DFT results

NbNiTa(110) surface [Fmmm, orthorhombic], 4.2 Å thick film; HSE12s; workfunction 4.01 eV
ordered Sn0.8Ge0.2S0.8Se1.2 [Cm, monoclinic], sheet, 1 layer thick; DFT (LDA); reciprocal of the direction-averaged inverse hole effective mass 0.312 mₑ
Na3O4Pu [Fmmm, orthorhombic]; DFT-HSE06; computed max. energy gap near E_F 2.465 eV; computed ε(lowest unoccupied) − ε(highest occupied) 2.465 eV; max. atomic spin moment m_s 2.641 μB
ordered PbCdS1.5Te0.5(010) surface [Cm, monoclinic], 6.1 Å thick film; DFT-PBEsol; E_vac − E_CBM 3.36 eV
IrNi5 [P-62m], (10-10) surface, 3.8 Å film; DFT-PBEsol; workfunction 4.62 eV
FH4MnO5P [P-1, triclinic], point defect Va_{O}^0 (site 2 of 5), simulation box of 24 atoms; r²SCAN+rVV10; net μ_spin per cell 10 μB; max. atomic spin moment m_s 4.367 μB
Rb2CaNiF6 [Fm-3m], Ga substituting for Ni, 1 in 4; DD-r²SCANH (remark: doubtful: the moment doesn't fit the electron count, so bands are partly filled on this k-mesh); computed max. energy gap near E_F 9.404 eV; computed ε(lowest unoccupied) − ε(highest occupied) 0.000 eV; net μ_spin per cell 6 μB; max. atomic spin moment m_s 1.865 μB
InSnTi4 [P-6m2, hexagonal]; PET-OMAD-S (machine-learned potential); mean atomic volume 17.8 A^3/atom
ordered In0.25Ga0.75As0.25Sb0.75 [R3m, rhombohedral]; DFT-PBEsol (remark: without LO-TO splitting); highest optical phonon frequency at Γ 243 1/cm
Ba3Ga2Pt7(100) surface [C2/m, monoclinic], 9.2 Å thick film; DFT-r2SCAN; DOS within ~0.2 eV of E_F 0.423 states/eV per atom
AlMo6Pt [P-4m2, tetragonal], point defect O_{i}^0, pure-element reservoirs, 32-atom supercell; mBEEF (remark: doubtful: it includes the strain energy of another functional's geometry); E_form 0.20 eV
IrYZn(100) surface [Cmcm, orthorhombic], 4.1 Å thick film; DFT-HSE06 (remark: doubtful); workfunction 3.20 eV
Ge2SiSn3(100) surface [I-4m2, tetragonal], d_slab = 8.6 Å, hydrogen termination; DFT-r2SCAN; computed lowest direct band-gap energy E_dir 1.131 eV
MgMoO4Sc [Imma, orthorhombic]; DFT-r2SCAN; a-axis length 5.626 angstrom; b 6.373 angstrom; cell length c 8.892 angstrom
AgCu3Pt [I4mm, tetragonal], point defect Ag_{Pt}^0, pure-element reservoirs, 25-atom supercell; DFT-HSE06 (remark: doubtful: it includes the strain energy of another functional's geometry); E_form 0.39 eV
AgNO3 (silver nitrate) [P2_12_12, orthorhombic], (001) slab, 5.1 Å thick film; DFT (LDA); E_vac − E_CBM 4.66 eV
SrMg2H6 [P4/mmm], neutral Mg vacancy, 72-atom cell; LDA+SOC (remark: doubtful: the moment doesn't fit the electron count, so bands are partly filled on this k-mesh); net μ_spin per cell 0.889 μB; max. atomic spin moment m_s 0.260 μB; largest orbital moment magnitude on any atom 0.000 μB
LN-type zinc metatitanate, point defect Cu_{Zn}, 1 of 8 replaced; DFT-r2SCAN; net μ_spin per cell 1 μB; max. atomic spin moment m_s 0.681 μB
Pd4PtNiGe3 [P1]; DFT-r2SCAN; DOS within ~0.4 eV of E_F 0.254 states/eV per atom
LaSe2Tl [R-3m, rhombohedral], point defect Se_{Tl}^0, simulation box of 28 atoms; DFT-r2SCAN; net μ_spin per cell 3 μB
Ag4Hg2Ge2PS7 [C2], middle pair; DFT-r2SCAN; minimum P–P separation 4.228 angstrom
Ag2Au3BiIn2 [Fmmm, orthorhombic]; DFT-r2SCAN (remark: doubtful: it includes the strain energy of another functional's geometry); alloy formation enthalpy from the Pmmm parent compounds Au3Ag3In2 and Au3Bi3In2 35.16 meV atom⁻¹
CuHfNS [R-3m], (11-20) surface, 5.4 Å film; DFT-PBEsol; E_vac − E_CBM 4.30 eV
Ba2NbO6Ti [Fm-3m, cubic], point defect Va_{Nb}^0, pure-element reservoirs, 40-atom supercell; DFT-r2SCAN; E_form 6.59 eV
Ir (iridium) [P6_3/mmc, hexagonal]; PET-MAD-S 1.6 (machine-learned potential); mean atomic volume 14.3 A^3/atom; vs lab value: Ir (Fm-3m): volume 14.15 Å³/atom (diffraction)
InNTi3 [Pm-3m, cubic], point defect Si_{Ti}, 1 of 24 replaced; r²SCAN+rVV10; substitution energy 2.57 eV
Ti8CN3 [P-4m2], B substituting for N (site 1 of 2), 1 in 6; LAK; DOS within ~0.4 eV of E_F 0.534 states/eV per atom
Pt2Ti, (010) film, approx. thickness 8 Å, Ni instead of the outermost Pt; DFT-PBEsol; average nearest-neighbor distance 2.466 angstrom; z_max − z_min of the atomic positions 5.202 angstrom; first-neighbor distance from a substitutional site to the film's host atoms 2.446 angstrom
PS3Zn [R-3, rhombohedral], sheet, 1 layer thick; r²SCAN+D3(BJ); E_form -0.54 eV per atom
CMn3Zn [Pm-3m, cubic]; DFT-PBEsol; DOS within ~0.4 eV of E_F 0.914 states/eV per atom; spin polarisation near the Fermi level -23.02 %; max. atomic spin moment m_s 1.711 μB; vs lab value: ordered moment 1.3 μB (powder, for Mn, 295 K, neutron diffraction)
CoCu2Pt(100) surface [I-4m2, tetragonal], 7.4 Å thick film; DFT (LDA); DOS within ~0.2 eV of E_F 1.172 states/eV per atom; spin polarisation near the Fermi level -70.42 %; max. atomic spin moment m_s 1.883 μB
Bi4Sc5Sn(100) surface [I4/m, tetragonal], 9.4 Å thick film; DFT-r2SCAN; DOS within ~0.2 eV of E_F 0.448 states/eV per atom